First-principles data

ordered In0.5Ga0.25Al0.25As(010) in No. 8, 10.4 Å film; DFT (r2SCAN); ionization potential (IP): 5.25 eV
tetragonal InTe in I4/mcm, (101) surface, 5.5 Å film; rev-vdW-DF2; ionization potential (IP): 4.74 eV
ferroelectric lithium metaniobate(11-20) in No. 161, 10.4 Å film; DFT-PBE; ionization potential (IP): 6.66 eV
ordered CsCl0.2Br0.8(100) in No. 87, 11.3 Å film; DFT-PBE; ionization potential (IP): 5.17 eV
BaSeS(010) in No. 9, 9.6 Å film; PBE+D3; ionization potential (IP): 4.35 eV
ScAlN2 in P3m1, (11-20) surface, 8.3 Å film; hybrid DFT (HSE06); ionization potential (IP): 4.93 eV
ordered In0.5Ga0.5AlO3(10-10) in No. 164, 8.2 Å film; DFT-PBEsol; ionization potential (IP): 6.10 eV
rocksalt yttrium(III) nitride(001) in No. 225, 17.2 Å film; HSE06@PBE; ionization potential (IP): 3.95 eV
tetragonal lithium indate(110), 7.7 Å film; rVV10; ionization potential (IP): 5.38 eV
ordered Mg0.25Zn0.75O(010) in No. 38, 7.9 Å film; DFT (LDA); ionization potential (IP): 6.10 eV
Sn2Sb2SeTe4(010) in No. 8, 12.2 Å film; DFT-PBE; ionization potential (IP): 4.39 eV
Ga5Sb4Bi(11-20) in No. 160, 8.9 Å film; DFT-PBE; ionization potential (IP): 4.43 eV
BiSb3Se4Te2 in No. 6, two-dimensional structure, 2 layers; PBE+D3(BJ); ionization potential (IP): 5.20 eV
Hg3SeTe2(100) in No. 119, 4.5 Å film; DFT (r2SCAN); ionization potential (IP): 5.27 eV
Ga2Al2GeO8(001) in No. 12, 22.9 Å film; DFT-PBE; ionization potential (IP): 6.65 eV
ordered Ga0.75Al0.25As0.5Sb0.5(11-20) in No. 156, 6.3 Å film; DFT-PBE; ionization potential (IP): 5.02 eV
rutile titanium(IV) oxide(100) in No. 136, 4.6 Å film; optB86b-vdW; ionization potential (IP): 8.17 eV; vs experiment: TiO2 (P42/mnm): ionisation energy = 8 eV ((110) face)
zincblende mercury(II) telluride(110), 11.5 Å film; DFT-PBE; ionization potential (IP): 4.79 eV; vs experiment: HgTe (F-43m): ionisation energy = 5.5 eV (photoelectric threshold)
scheelite-type lutetium vanadate(001) in No. 88, 11.0 Å film; SCAN; ionization potential (IP): 7.76 eV
InSb (indium monoantimonide), (110)-cut slab, about 9 Å thick; PBEsol+D3(BJ); ionization potential (IP): 4.55 eV
beta-trisilicon tetranitride(0001), 7.3 Å film; rev-vdW-DF2; ionization potential (IP): 5.95 eV
chalcopyrite silver gallium disulfide(110), 6.1 Å film; HSE06+D3(BJ)-ATM; ionization potential (IP): 6.70 eV
GaP (gallium monophosphide), (110) surface, 5.8 Å film; DFT-PBE; ionization potential (IP): 5.44 eV; vs experiment: ionisation energy = 5.95 eV ((110) face)
zincblende indium mononitride(110), 8.8 Å film; DFT-PBEsol; ionization potential (IP): 5.27 eV
SnS (stannous sulfide) in No. 62, (010) surface, 4.0 Å film; HSE03; ionization potential (IP): 5.45 eV; vs experiment: SnS (Pnma): ionisation energy = 4.71 eV (single crystal, 300 K, XPS)
Al5P4As in I-4, (100) surface, 4.4 Å film; PBE+D3(BJ); ionization potential (IP): 5.15 eV
zincblende Si0.5Ge0.5(110), 7.9 Å film, hydrogen-capped; DFT-PBE; ionization potential (IP): 4.60 eV
AgCuI2 in P3m1, (11-20) surface, 4.3 Å film; DFT-PBE; ionization potential (IP): 5.05 eV
baddeleyite-type hafnium(IV) oxide(010), 7.7 Å film; DFT-PBEsol; ionization potential (IP): 3.61 eV
ordered Mg0.4Hg0.2Zn0.4Te(11-20) in No. 160, 6.8 Å film; DFT-PBE; ionization potential (IP): 5.36 eV
Zn2Ti3O8(0001) in No. 166, 4.7 Å film; RPBE; ionization potential (IP): 6.25 eV
ordered PbSnI3.5Br0.5, two-dimensional structure; DFT-PBEsol (remark: doubtful); ionization potential (IP): 5.99 eV